HSE06@PBE gives monoclinic In2SiGeO7 (space group Cm) a calculated bandgap of 4.24 eV.
hybrid DFT (HSE06) gives a (110)-oriented surface of cubic zinc telluride ZnTe (space group F-43m) (6.4 Å slab) a calculated bandgap of 2.13 eV. In experiments on bulk ZnTe (F-43m), the band gap is 2.26 eV.
rev-vdW-DF2 gives cubic Zn4TeSe3 (space group P-43m) a calculated bandgap of 0.80 eV.
hybrid DFT (HSE06) gives trigonal AlGa7As4Sb4 (space group P3m1) a calculated bandgap of 0.00 eV.
HSE06@PBE predicts that trigonal mercury zinc sulfide HgZnS2 (space group P3m1) has a calculated bandgap of 1.45 eV.
DFT (PBE) predicts that Ba2SrHfTi2O9 (space group Cmmm) has a calculated bandgap of 2.11 eV.
GLLB-SC gives the (010) surface of TiGeO4 (space group Cmmm) (6.5 Å film) a calculated bandgap of 3.83 eV.
hybrid DFT (HSE06) gives a (11-20)-oriented surface of rhombohedral Mg4TeSe3 (space group R3m) (10.8 Å slab) a calculated bandgap of 2.99 eV.